1. manganese sulfide (MnS) in Fm-3m: DFT-HSE06 net spin moment 2.4 Bohr magnetons per atom
2. In3Ga2Sb5 in R3m: MACE-MPA-0 (machine-learned potential) cell volume per atom 34 Å3/atom
3. intermetallic RuRhCo<sub>2</sub> in Cmmm, +0.8% biaxial strain in the (001) plane: RPBE density of states N(E) averaged over approximately E<sub>F</sub> ± 0.2 eV 1.340 states/eV per atom, mean magnitude of the group velocity on the Fermi surface 3.581 10⁵ m/s, spin polarisation near the Fermi level -4.81 %, highest spin magnetic moment among all atomic sites 0.999 μB
4. intermetallic Ni<sub>5</sub>Cu<sub>3</sub>In<sub>4</sub> in P3m1: DFT-r2SCAN density of states N(E) averaged over approximately E<sub>F</sub> ± 0.4 eV 0.515 states/eV per atom
5. intermetallic CaMg<sub>4</sub>Nd in F-43m: DFT-r2SCAN (remark: not the ground state) net spin moment 0.7 Bohr magnetons per atom
6. GaSr<sub>2</sub>SbO<sub>6</sub> in P4/mcc: DFT-PBEsol configurational energy (I4/m ordering taken as zero) 30.95 meV atom⁻¹
7. rhombohedral SSb₂SeTe in R3m, (0001) biaxial strain, ε = +0.75%: PBE+D3(BJ) calculated E<sub>gap</sub> 0.4 eV
8. barium zirconium sulfide (BaZrS<sub>3</sub>) in P6<sub>3</sub>/mmc: DFT-PBEsol cell volume per atom 24 Å3/atom
9. ordered AlAs<sub>0.25</sub>Sb<sub>0.75</sub> in I-42m: SCAN cell volume per atom 28 Å3/atom
10. Te2SO9 in Cmmm: DFT-r2SCAN density of states N(E) averaged over approximately E<sub>F</sub> ± 0.4 eV 0.176 states/eV per atom
11. Ge<sub>2</sub>SiC in P3m1, at 1.5 GPa: GFN1-xTB (tight binding) cell volume per atom 18 Å3/atom
12. ordered Sn<sub>0.5</sub>Si<sub>0.5</sub>O<sub>2</sub> in Cmmm, -1% uniaxial strain along [001]: PET-OMat-S (machine-learned potential) elastic strain energy 1.089 meV atom⁻¹, uniaxial stress (tension positive) -3.463 GPa
13. h-BN in P63/mmc, at 3 GPa: DFT (LDA) cell volume per atom 8 Å3/atom [experiment: BN (P63/mmc) at ambient pressure: volume 9.04 Å³/atom (diffraction)]
14. cobalt ruthenium silicide (CoRuSi<sub>2</sub>) in P4mm, at 3 GPa: DFT-PBEsol density of states N(E) averaged over approximately E<sub>F</sub> ± 0.2 eV 0.603 states/eV per atom, mean magnitude of the group velocity on the Fermi surface 2.751 10⁵ m/s
15. ordered Sn<sub>0.2</sub>Si<sub>0.8</sub>C in R3m: GFN1-xTB (tight binding) frequency of the lowest Γ-point optical mode (negative values denote imaginary frequencies) 89.29 1/cm
16. intermetallic TiNbCu<sub>3</sub> in I4mm: DFT (LDA) net spin moment 0.0 Bohr magnetons per atom
17. Al<sub>4</sub>B<sub>3</sub>P<sub>7</sub> in Cm: PBE+D3 hole eff. mass (directional harmonic avg.) 0.353 m₀
18. intermetallic Fe<sub>2</sub>Pt<sub>3</sub>Ni<sub>3</sub> in P-4m2: DFT-PBE formation enthalpy -0.2 eV atom⁻¹
19. MoNbS<sub>3</sub>Se in P3m1: r2SCAN+rVV10 density of states N(E) averaged over approximately E<sub>F</sub> ± 0.2 eV 0.440 states/eV per atom
20. hafnium sulfide (Hf<sub>2</sub>S) in P6<sub>3</sub>/mmc, -0.8% biaxial strain in the (0001) plane: DFT-PBE calculated E<sub>gap</sub> 0.0 eV
21. Cd3SeTe2 in Cm, -0.5% uniaxial strain along [001]: DFT-PBEsol longest Se bond length in the first coordination shell 2.674 Å, average transverse strain 0.203 %
22. titanium aluminum iodide (TiAlI<sub>6</sub>) in R3: LDA+U highest spin magnetic moment among all atomic sites 0.763 μB
23. Ga in Cmcm: PET-OMat-S (machine-learned potential) energy difference ΔE with respect to the Cmce phase 13.42 meV atom⁻¹
24. rubidium sodium chromium oxide (RbNaCrO<sub>3</sub>) in Cmcm: PBE+U cell volume per atom 15 Å3/atom
25. gallium antimonide (GaSb) in P4/mmm, at 6 GPa: DFT-PBEsol cell parameter a 3.172 Å, lattice constant c 4.187 Å, density 7.548 g/cc, mean nearest-neighbour distance 3.068 Å, shortest Ga–X distance (X in the first shell) 3.068 Å, longest Ga bond length in the first coordination shell 3.172 Å [experiment: GaSb (cubic, F-43m) at ambient pressure: density 5.61 g/cm³]
26. rock-salt TiN in Fm-3m, -2.4% uniaxial strain along [111]: GFN1-xTB (tight binding) cell volume per atom 9 Å3/atom [experiment: unstrained TiN (Fm-3m): volume 9.49 Å³/atom (diffraction)]
27. intermetallic Mn<sub>3</sub>Ir<sub>2</sub>Al<sub>3</sub> in P-6m2: DFT-PBEsol density of states N(E) averaged over approximately E<sub>F</sub> ± 0.2 eV 0.581 states/eV per atom, spin polarisation near the Fermi level -32.29 %, highest spin magnetic moment among all atomic sites 3.192 μB
28. HfZrSn2Se8, sheet, -2.4% uniaxial strain along a shortest lattice vector: DFT-PBEsol WF 5.8 eV
29. TiSiO<sub>4</sub> in P2/c, at 8 GPa: DFT-PBEsol (remark: doubtful) hole eff. mass (directional harmonic avg.) 1.557 m₀
30. yttrium gallium aluminum nitride (YGa<sub>2</sub>AlN<sub>4</sub>) in P-42m: DFT-PBEsol calculated smallest valence-to-conduction band gap at the same k-point 2.180 eV
31. CaCu5-type Cu<sub>5</sub>La: DFT-r2SCAN density of states N(E) averaged over approximately E<sub>F</sub> ± 0.2 eV 0.656 states/eV per atom
32. intermetallic PdCoGaAl in P4mm: DFT-PBEsol density of states N(E) averaged over approximately E<sub>F</sub> ± 0.2 eV 0.460 states/eV per atom, mean magnitude of the group velocity on the Fermi surface 5.220 10⁵ m/s, spin polarisation near the Fermi level 11.66 %, highest spin magnetic moment among all atomic sites 0.483 μB